DFT results

Compound, Symmetry, System, measured, Method, Remark, Result
NaO3P, R3m, -, -, optB88-vdW, -, harmonic mean of the directional hole effective masses 1.984 m_e
cubic perovskite AlBiO3, -, starting from the Pm-3m structure, -, MS2, doubtful: it includes the strain energy of another functional's geometry, formation energy -2.0 eV atom⁻¹
BiNiO3, R3c, -, -, DFT-PBE, -, mean density of states in a window of roughly ±0.2 eV centred on E_F 0.470 states/eV per atom
C2SiTi, P3m1, -3% uniaxial strain parallel to [0001], -, DFT-PBE, -, lowest optical-branch frequency at the BZ center (negative for an imaginary mode) 108.7 cm^-1; mean electronic dielectric constant ε_∞ 12.51; static refractive index n(0) averaged over directions 3.537
ordered Mg0.25Zn0.75S, P3m1, -, -, DFT-PBEsol, -, lattice parameter along the a axis 3.833 Å; unit-cell edge length c 12.60 Å; mass density 3.612 g/cm^3; average nearest-neighbor distance ⟨d_NN⟩ 2.334 Å; shortest center-to-vertex distance in the Mg coordination polyhedron 2.389 Å; longest Mg bond length in the first coordination shell 2.453 Å
LiPb, P4/mmm, -, LiPb (R-3m): volume 22.21 Å³/atom (diffraction), DFT-r2SCAN, -, cell volume per atom 22 Å³/atom
O5SnW, Pmc21, -, -, DFT-r2SCAN, doubtful, harmonic mean of the directional hole effective masses 3.608 m_e
HgMn, P4/mmm, keeping the PdHg lattice, -, DFT-r2SCAN, -, total magnetic moment per atom 2.0 Bohr magnetons per atom
Co2Ni9Pt, P4/mmm, -, -, MACE-MPA-0 (machine-learned potential), -, cell volume per atom 11 Å³/atom
Se4TaW, -, "two-dimensional (2D) nanosheet, uniaxial Δa/a_0 = +4.8%, with a the shortest lattice vector", -, DFT-PBE, -, mean density of states in a window of roughly ±0.2 eV centred on E_F 0.468 states/eV per atom; E(ε) − E(0) 20.97 meV atom⁻¹; uniaxial stress as force per unit width (positive for tension) 4.019 N/m
Al2O5Zn2, P63/mmc, at 8 GPa, -, DFT-PBEsol, -, calculated bandgap 2.2 eV
BiSbSe3, Immm, -, -, MS2, -, calculated bandgap 0.0 eV
Ni5Se8, C2/m, -, -, DFT (LDA), -, calculated bandgap 0.0 eV
Ru2PtPd2Ni3, Pmm2, -, -, DFT-PBEsol, -, formation energy 0.2 eV atom⁻¹
Al3As8B5, Cm, under biaxial strain of +1% in the (010) plane, -, DFT-r2SCAN, -, lattice parameter along the a axis 12.84 Å; b lattice parameter 3.565 Å; unit-cell edge length c 12.34 Å; mass density 4.317 g/cm^3; average nearest-neighbor distance ⟨d_NN⟩ 2.081 Å; shortest center-to-vertex distance in the Al coordination polyhedron 2.181 Å
AuCl4Cu3, I4/mmm, -, -, GFN1-xTB (tight binding), -, bulk modulus B_0 79 GPa
Al4Ni3Pd, P4/mmm, -, -, DFT-PBEsol, -, formation energy -0.7 eV atom⁻¹
GaIn2N4Y, P3m1, -, -, DFT-PBEsol, -, mass density 6.132 g/cm^3; average nearest-neighbor distance ⟨d_NN⟩ 2.092 Å; lattice parameter along the a axis 3.506 Å; unit-cell edge length c 22.60 Å; average distance from the Y site to its 4 nearest neighbors 2.200 Å
Ge2SSe3, P3m1, -, -, DFT (LDA), -, stiffness matrix element C33 31.29 GPa; stiffness matrix element C44 10.38 GPa
Pb2Sn2Te5Zn, P4mm, -, -, DFT-PBEsol, -, cell volume per atom 30 Å³/atom
Ge2Ga2Te5, P-3m1, +2% biaxial strain in the (0001) plane, -, DFT (LDA), doubtful, mean density of states in a window of roughly ±0.2 eV centred on E_F 0.362 states/eV per atom
CuK2O7V2, P-421m, -, -, PBE+U, -, lattice parameter along the a axis 8.771 Å; unit-cell edge length c 5.526 Å
NbO4Sc, P-4m2, at 8 GPa, -, DFT-PBE, -, cell volume per atom 10 Å³/atom
α-Mg2O4Si, -, -, "volume 10.36 Å³/atom (295 K, diffraction)", PET-MAD-S 1.6 (machine-learned potential), -, cell volume per atom 10 Å³/atom
CuMg2S4Zn, P4mm, -, -, DFT-PBEsol, -, formation energy -0.9 eV atom⁻¹
L12 Pt3Zn, Pm-3m, +3% uniaxial strain along [001], -, AM05, -, mean density of states in a window of roughly ±0.2 eV centred on E_F 0.902 states/eV per atom
C15b Laves phase Cu4MgSn, -, +1% uniaxial strain parallel to [110], -, DFT-r2SCAN, -, cell volume per atom 14 Å³/atom
CoNiO6Sr2, P4/mmm, -, -, DFT-PBEsol, -, cell volume per atom 11 Å³/atom
S3Sb2, -, two-dimensional (2D) nanosheet, -, PBE+D4, -, average in-plane Young's modulus of the sheet 74.21 N/m
MgPd3, Cmmm, -2.4% uniaxial strain parallel to [001], -, DFT-PBE, -, lattice parameter along the a axis 5.717 Å; b lattice parameter 7.543 Å; unit-cell edge length c 2.877 Å; mass density 9.198 g/cm^3; average nearest-neighbor distance ⟨d_NN⟩ 2.769 Å; shortest center-to-vertex distance in the Mg coordination polyhedron 2.769 Å
ZnSiBi2, P4/mmm, -, -, PBE+SOC, -, calculated bandgap 0.0 eV
ordered AlTa0.5Nb0.5O4, Cm, -, -, r2SCAN+D3(BJ)-ATM, -, calculated bandgap 4.2 eV